- Mg1 Ni4 O9 in P2/c, (0 1 0) face, terminated by 2 O, with 2 O and Mg beneath, from the bulk band edges: DFT-r2SCAN electron affinity 5.1 eV
- K2AgSb in Cmcm, Sr on K's site, in the growth that favours it most: r²SCAN+rVV10 with HSE06 band edges defect formation energy ΔHD,q (q = +1, EF = EV) -0.50 eV, defect formation energy ΔHD,q (q = 0, EF = EV) 1.14 eV
- rock-salt MgSe in Fm-3m, Al on Mg's site: r²SCAN with HSE06 band edges number of unpaired electrons in the +1 charge state 0.00, number of unpaired electrons in the 0 charge state 1
- K2Ca6Si4O15 in P2/c, Ca vacancy, site 2e at 0 0.7 0.25: r²SCAN with HSE06 band edges (remark: further charges may be stable) number of unpaired electrons in the 0 charge state 0.00, number of unpaired electrons in the -1 charge state 1, number of unpaired electrons in the -2 charge state 0.00
- Al2 Co1 Si2 in C2/m, (0 1 0) face, Al2 Co1 Si2-terminated, with Al2 Co1 Si2 beneath: DFT-r2SCAN mean in-plane tensile surface stress 2.7 N/m
- Ag1 Mn1 O4 in P21/c: r²SCAN with HSE06 band edges p-type pinning level above the valence band edge 0.56 eV, n-type Fermi-level limit below the conduction band edge -0.74 eV
- ordered In0.25Al0.75Sb in P-43m, Sb vacancy defect: r²SCAN+rVV10 with HSE06 band edges (remark: further charges may be stable) spectral width of the emission at T = 300 K (e⁻ capture, initial q = +1) 0.34 eV
- In1 S1 Sc3 in Pnma, (1 0 1) face, terminated by 2 Sc, with S beneath: DFT-r2SCAN perpendicular relaxation of the outermost scandium atoms away from the slab's central plane -0.22 Å
- Ba2 Ca1 S4 Sn1 in P2/m, (1 1 1) face, Ba2 Ca1 S4 Sn1-terminated, with Ba2 Ca1 S4 Sn1 beneath: r²SCAN+rVV10 surface energy σ 0.4 J m⁻²
- B1 Mn3 in Cmcm, (0 1 0) face, Mn-terminated, with 2 Mn beneath: DFT-r2SCAN mean in-plane tensile surface stress 0.2 N/m
- Rb2VO(P2O7) in P212121, (110) surface, ending in O over RbO, from the bulk band edges: DFT-HSE06 ionisation energy 6.4 eV
- CaFe2O4-type SrY2O4, Y-site Mg, site 4c at 0.08 0.25 0.39: r²SCAN with HSE06 band edges number of unpaired electrons in the +1 charge state 0.00, number of unpaired electrons in the 0 charge state 1, number of unpaired electrons in the -1 charge state 0.00
- BaSi2O5 in C2/c, (10-1) surface, ending in O (out of SiO) over Ba, half a plane of O, Si (out of SiO) and O, from the bulk band edges: DFT-HSE06 ionisation energy 6.6 eV
- As1 Cu1 Sr1 in P63/mmc, As-site O: r²SCAN with HSE06 band edges number of unpaired electrons in the +1 charge state 0.00, number of unpaired electrons in the 0 charge state 1, number of unpaired electrons in the -1 charge state 0.00
- ordered Ge0.1875Si0.8125 in P1, (-2 1 1) face, GeSi7-terminated, with Ge2Si6 beneath, from the bulk band edges: DFT-HSE06 electron affinity 4.2 eV
- ferroelectric LiNbO3 in R3c, Li-site Co: DFT-HSE06 (remark: further charges may be stable) transition level ε(+/0) measured from the VBM 4.41 eV, transition level ε(+/0) measured down from the CBM 0.71 eV
- AgCdGaTe3 in Cm, (010) surface, ending in AgCdGaTe3 over AgCdGaTe3: r²SCAN+rVV10 surface energy σ 0.3 J m⁻²
- Te in P63mc: r²SCAN+rVV10 mean atomic volume 34 Å³/atom [expt.: Te (P3121): volume 33.94 Å³/atom (diffraction)]
- Ca1 Ge1 Mg1 in Pnma, Ge-site As: DFT-HSE06 (remark: further charges may be stable) transition level ε(+/0) measured from the VBM 0.28 eV, transition level ε(+/0) measured down from the CBM 0.01 eV
- Ag2 Cd1 Ge1 Se3 Te1 in Cm: r²SCAN+rVV10 with HSE06 band edges p-type pinning level above the valence band edge 0.04 eV, n-type Fermi-level limit below the conduction band edge 0.12 eV
- Ba2LaSbO6 in R-3, Mg on La's site: r²SCAN with HSE06 band edges number of unpaired electrons in the +2 charge state 1, number of unpaired electrons in the +1 charge state 0.00, number of unpaired electrons in the 0 charge state 1, number of unpaired electrons in the -1 charge state 0.00
- Ba3 O7 Sn2 in I4/mmm, O vacancy defect, site 2b at 0 0 0.5: r²SCAN with HSE06 band edges (remark: further charges may be stable) luminescence band width at 300 K for capture of a hole by the defect with charge +1 0.56 eV
- F6 Mn2 Zn1 in P42/mnm, (1 1 0) face, terminated by 3 F, with Zn2Mn4F6 beneath, from the bulk band edges: DFT-HSE06 electron affinity 3.3 eV
- Ba1 Cu6 Ge2 S8 in Pbcm, Ba-on-Cu antisite, site 8e at 0.44 0.59 0.55, in the growth that favours it most: r²SCAN with HSE06 band edges formation energy ΔEf with the Fermi level at the center of the bandgap 1.60 eV